DFT results

rSCAN gives Ge7Si3 [R3m] a calculated Eg (direct) of 0.820 eV.
PBEsol gives GaAl5P2Sb4 [Cm] (uniaxial strain ∥ [010]: +4.5%, transverse dimensions constant) an average electron effective mass of 0.23 m0.
PBEsol gives LiMg14Sn [Amm2] a theoretical density of 2.180 g/cm3, an average nearest-neighbor distance of 3.122 angstrom, a cell parameter a of 10.20 angstrom, a unit-cell edge length b of 6.338 angstrom, a lattice parameter c of 10.99 angstrom and an average of the 12 shortest interatomic distances from the Sn site of 3.147 angstrom.
PET-OMat-S (machine-learned potential) gives Ti2Ag [I4/mmm] (-1.5% uniaxial deformation along [110]) an energy difference ΔE with respect to the unstrained lattice of 0.547 meV per atom and a uniaxial stress (tension positive) of -0.691 GPa.
r2SCAN predicts that InGa3N3Sb [Pmm2] (+0.8% uniaxial strain along [100]) has an electronic density of states near the Fermi level (within about 0.2 eV) of 0.124 states/eV per atom.
r2SCAN gives NBT [P4mm] (under biaxial strain of +1.5% in the (001) plane) a calculated E_gap of 2.68 eV. When unstrained Bi0.5Na0.5TiO3 (rhombohedral perovskite, R3c) is measured, the band gap is 3.3 eV.
PET-MAD-S 1.6 (machine-learned potential) gives BiSb [F-43m] a mean atomic volume of 45.0 Å3/atom.
PBEsol predicts that a 2D form of zirconium(IV) sulfide (-0.75% equibiaxial in-plane strain) (remark: without LO-TO splitting) has a highest-frequency Γ mode without LO–TO splitting of 348 cm⁻¹.
r2SCAN predicts that TaNb3O8 [Pmmm] (under biaxial strain of +1.5% in the (001) plane) has a mean atomic volume of 12.1 Å3/atom.
Stillinger-Weber (force field) predicts that Cd3ZnSSe3 [Pm] has a mean atomic volume of 25.6 Å3/atom.
PBEsol predicts that KCuVN2 [P-4m2] has a cell parameter a of 3.485 angstrom, a lattice parameter c of 6.129 angstrom, a theoretical density of 4.051 g/cm3 and an average nearest-neighbor distance of 2.130 angstrom.
PET-MAD-S 1.6 (machine-learned potential) predicts that B2 lead(II) selenide (remark: doubtful: it includes the strain energy of another functional's geometry) has an E − E(Cmcm) of 221.8 meV per atom.
PET-OMat-S (machine-learned potential) predicts that Ag6GeMoS8 [Pm] has a mean atomic volume of 23.3 Å3/atom.
HSE06@PBE predicts that zirconium oxide [P42/nmc] (+0.5% uniaxial deformation along [001]) has a calculated Eg (direct) of 6.202 eV. Measurements on ZrO2 (tetragonal, P42/nmc) find a smallest direct gap of 5.87 eV (film, nanostructure, 5 nm layers in Al2O3 nanolaminate, Al2O3 absorption subtracted, optical transmission and reflection).
Stillinger-Weber (force field) predicts that HgZnTe2 [R3m] has a mean atomic volume of 30.9 Å3/atom.
mBJ predicts that Sn3GeO8 [P2] has a calculated Eg (direct) of 3.157 eV.
PBE gives GeSi7 [Cm] (relaxed from the Cm phase) (remark: doubtful: it includes the strain energy of another functional's geometry) an E − E(P1) of -0.14 meV per atom.
revPBE predicts that Ni3Te2 [P21/m] (+1% biaxial strain in the (001) plane, other dimensions held) has an electronic density of states near the Fermi level (within about 0.2 eV) of 1.016 states/eV per atom, an energy difference ΔE with respect to the unstrained lattice of 2.001 meV per atom and an average of the two in-plane principal stresses (tension taken as positive) of 1.709 GPa.
r2SCAN gives CSi7 [Pmm2] a mean atomic volume of 17.3 Å3/atom.
LDA predicts that cobalt monophosphide [P-6m2] has an electronic density of states near the Fermi level (within about 0.2 eV) of 0.707 states/eV per atom, an average Fermi velocity of 3.994 10⁵ m/s and an E − E(Pnma) of 266.2 meV per atom.
PBE gives InGa3Al3Sb7 [Cm] a calculated Eg (direct) of 0.529 eV.
PET-OMat-S (machine-learned potential) predicts that MoSi2-type Au2Al [I4/mmm] (uniaxial strain ∥ [001]: -3%, transverse dimensions constant) (remark: without LO-TO splitting) has a highest-frequency Γ mode without LO–TO splitting of 193 cm⁻¹.
PBE predicts that FePtSb [P-62m] (under 2 GPa pressure) has a mean atomic volume of 16.8 Å3/atom.
SevenNet-0 (machine-learned potential) gives GeSb2S4 [I-4m2] an E_f of -0.14 eV per atom.
PBEsol gives MgCd3Zn4O8 [Pm] (+1.5% uniaxial deformation along [001]) a cell parameter a of 5.788 angstrom, a unit-cell edge length b of 3.330 angstrom, a lattice parameter c of 11.15 angstrom, a theoretical density of 5.801 g/cm3, an average nearest-neighbor distance of 2.018 angstrom and a shortest O–neighbor distance in the first coordination shell of 1.947 angstrom.
r2SCAN gives rutile tungsten dioxide [P42/mnm] a bulk modulus of 317 GPa.
PBE gives PdIn [Pm-3m] an electronic density of states near the Fermi level (within about 0.2 eV) of 0.393 states/eV per atom and an average Fermi velocity of 9.509 10⁵ m/s.
PBEsol gives Hf2VN3 [Immm] (spins alternating (001) planes) a mean atomic volume of 10.6 Å3/atom.
PBE predicts that Pb2SnTiO6 [P4mm] (remark: without LO-TO splitting) has a highest-frequency Γ mode without LO–TO splitting of 807 cm⁻¹.
Tersoff (force field) predicts that Ge5Si [Imm2] (-2% uniaxial deformation along [100]) has a mean atomic volume of 21.9 Å3/atom.
MACE-MPA-0+D3(BJ) (machine-learned potential) gives cubic Ag2O [Pn-3m] (+2.4% shear strain between [001] and [110]) (remark: without LO-TO splitting) a highest-frequency Γ mode without LO–TO splitting of 523 cm⁻¹. As measured, unstrained Ag2O (Pn-3m) has a highest zone-centre phonon of 540 cm⁻¹ (powder, 300 K, far-infrared absorption).
PET-OMat-S (machine-learned potential) gives SnGeSeTe [P4/mmm] a bulk modulus of 46 GPa.